Computed values

| formula | space group | system | method | remark | result | experimental value |
|---|---|---|---|---|---|---|
| Al1 Ga5 N6 | Cm | - | PBE | doubtful: it includes the strain energy of another functional's geometry | formation energy per atom -0.6 eV atom⁻¹ | - |
| Ag5 In3 O4 | Pm | - | PBEsol | - | electronic DOS in a window of about ±0.4 eV centered on the Fermi energy 0.170 states/eV per atom | - |
| 2H-zinc monosulfide | - | -0.8% biaxial strain in the (0001) plane | PBE | - | V/N 20 Å³ per atom | unstrained ZnS (P63mc): volume = 19.81 Å³/atom (diffraction) |
| InBr | Pm-3m | - | HSE06 | - | computed min. direct gap 1.644 eV | InBr (Cmcm): smallest direct gap = 2.33 eV (2 K, polarised reflection) |
| Br1 N1 Ta1 | P3m1 | at 3 GPa | PBE+D3(BJ) | - | change in cell volume -4.571 % | - |
| lithium gallium diselenide (LiGaSe2) | P-6m2 | - | LAK | - | electronic DOS in a window of about ±0.2 eV centered on the Fermi energy 0.474 states/eV per atom | - |
| Ge3 Si5 | Cmm2 | - | PBEsol | - | formation energy per atom 0.0 eV atom⁻¹ | - |
| Cu2 Sb2 Se5 | - | ultrathin sheet | vdW-DF-cx | - | electronic DOS in a window of about ±0.2 eV centered on the Fermi energy 0.643 states/eV per atom | - |
| Ba1 Ca1 O6 Ti2 | P4/mmm | +3.6% shear strain between [110] and [001] | r2SCAN+D3(BJ)-ATM | - | electron effective mass m* 0.61 m₀ | - |
| Cr1 Ge2 Mo1 Te6 | - | ultrathin sheet, +1% uniaxial strain in its plane, at right angles to a shortest lattice vector | rVV10 | - | highest spin magnetic moment among all atomic sites 3.148 μB | - |
| boron monoarsenide (BAs) | P63mc | on the lattice of BP | MACE-MPA-0+D3(BJ) (machine-learned potential) | - | bulk modulus B_0 351 GPa | unstrained BAs (cubic, F-43m): bulk modulus = 148 GPa |
| lanthanum nickel borocarbide (LaNi2B2C) | I4/mmm | - | PBE | - | product of resistivity and electron mean free path along the c direction 18.89 10⁻¹⁶ Ω m² | - |
| As1 Br1 W1 | - | ultrathin sheet, +2% biaxial strain in its plane | HSE06@PBE | doubtful | electron affinity 4.6 eV | - |
| Al3 Pt2 | P-3m1 | at 10 GPa | WC | - | electronic DOS in a window of about ±0.2 eV centered on the Fermi energy 0.167 states/eV per atom | - |
| AlNO4 | I-4 | - | SevenNet-l3i5+D3(BJ) (machine-learned potential) | - | V/N 11 Å³ per atom | - |
| Ni1 Pd1 Te4 | P2/m | +1.5% biaxial strain in the (001) plane | PBE+D3(BJ) | - | electronic DOS in a window of about ±0.2 eV centered on the Fermi energy 0.491 states/eV per atom; strain energy E_s 3.374 meV per atom; half-trace of the in-plane stress tensor (compression negative) 1.543 GPa | - |